Calculated properties

Formula & Space group & System & Theory & Result & lab value \\
\hline
hexagonal LaAlCO & #186 & - & evGW0@r²SCAN & calculated smallest valence-to-conduction band gap at the same k-point 2.437 eV & - \\
NaInRuH6 & P312 & - & TASK & calculated smallest valence-to-conduction band gap at the same k-point 2.957 eV & - \\
cubic aluminum nitride & #216 & applied [110]–[001] shear of +1.12% & r2SCAN & calculated smallest valence-to-conduction band gap at the same k-point 4.846 eV & AlN (F-43m): smallest direct gap 5.93 eV (film, spectroscopic ellipsometry) \\
orthorhombic InAl$_{2}$As$_{3}$ & #44 & -3.6% biaxial strain in (001), no Poisson relaxation & HSE12 & calculated smallest valence-to-conduction band gap at the same k-point 2.263 eV & - \\
SrPb2SnTe4 & P2/m & - & r²SCAN+SOC & calculated smallest valence-to-conduction band gap at the same k-point 0.235 eV & - \\
Tl3VO4 & Imm2 & -1.5% uniaxial strain along [100] & r2SCAN & calculated smallest valence-to-conduction band gap at the same k-point 2.899 eV & - \\
gamma-CuBr & F-43m & - & QSGW & calculated smallest valence-to-conduction band gap at the same k-point 3.339 eV & band gap 2.91 eV (γ, 298 K, direct) \\
orthorhombic Mg$_{2}$Cd$_{3}$Se$_{2}$Te$_{3}$ & #44 & at 4 GPa & r2SCAN & calculated smallest valence-to-conduction band gap at the same k-point 1.760 eV & - \\
monoclinic Mg$_{2}$PbSnSe$_{4}$ & #10 & - & LDA & calculated smallest valence-to-conduction band gap at the same k-point 0.412 eV & - \\
delafossite ScCuO$_{2}$ & #166 & under uniaxial strain of -1.2% in the [0001] direction & r2SCAN & calculated smallest valence-to-conduction band gap at the same k-point 2.528 eV & unstrained ScCuO2 (3-layer polytype, R-3m): optical gap 3.88 eV (powder, UV-vis absorption spectra) \\
trigonal AlPbO$_{3}$ & #162 & under uniaxial strain of -1% in the [11-20] direction & HSE06 & calculated smallest valence-to-conduction band gap at the same k-point 1.480 eV; total energy per atom referenced to zero strain 0.839 meV/atom; uniaxial stress (+ tensile, − compressive) -1.824 GPa & - \\
monoclinic HfO2 & P21/c & +1.5% shear strain between [100] and [010] & HSE06 & calculated smallest valence-to-conduction band gap at the same k-point 5.764 eV & unstrained HfO2 (monoclinic, P21/c): smallest direct gap 5.61 eV (powder, 300 K, diffuse reflectance) \\